Simulation summary

Task: estimate the optB88-vdW result for Ti5Si3 (space group P6_3/mcm).
Answer: volume 15.5 Å³/atom
Measurements on it find a volume of 15.57 Å³/atom (diffraction).

Q: What does LAK give for AlB2-type LuB2?
A: The volume is 11.3 Å³/atom.
In experiments on it, the volume is 11.26 Å³/atom (diffraction).

Q: What does PBE+D3 give for NaCl-type YS?
A: The volume is 20.4 Å³/atom.
Experiment gives it a volume of 20.65 Å³/atom (diffraction).

Q: What does r2SCAN+D4 give for Na2O2 (space group P-62m)?
A: The volume is 12.1 Å³/atom.
When Na2O2 (P-62m) is measured, the volume is 12.48 Å³/atom (diffraction).

Q: What does SCAN give for CsSc(SeO3)2 (space group Pnma)?
A: The volume is 17.2 Å³/atom.
When CsSc(SeO3)2 (Pnma) is measured, the volume is 17.12 Å³/atom (298 K, diffraction).

Q: What does r2SCAN meta-GGA give for RbY(TeO3)2 (space group Pnma)?
A: The volume is 18.2 Å³/atom.
As measured, RbY(TeO3)2 (Pnma) has a volume of 17.90 Å³/atom (298 K, diffraction).

Q: What does r2SCAN meta-GGA give for BaMnO3 (space group P63mc)?
A: The volume is 13.7 Å³/atom.
In experiments on BaMnO3 (P63/mmc), the volume is 13.54 Å³/atom (diffraction).

Q: What does r2SCANh give for BaFe2Se3 (space group Pnma)?
A: The volume is 25.7 Å³/atom.
Experimentally, it has a volume of 24.50 Å³/atom (5 K, diffraction).

Q: What does r2SCAN0 give for monoclinic NiP2?
A: The volume is 14.6 Å³/atom.
Experiment gives NiP2 (C2/c) a volume of 14.50 Å³/atom (diffraction).

Q: What does vdW-DF3-opt2 give for C14 ScFe2?
A: The volume is 13.5 Å³/atom.
Measurements on ScFe2 (Fd-3m) find a volume of 14.53 Å³/atom (diffraction).

Q: What does AM05 give for KOH (space group P21/c)?
A: The volume is 13.7 Å³/atom.
In experiments on it, the volume is 14.04 Å³/atom (diffraction).

Q: What does revPBE+D3 give for Bi2Ge3O9 (space group P6_3/m)?
A: The volume is 15.2 Å³/atom.
When it is measured, the volume is 14.86 Å³/atom (diffraction).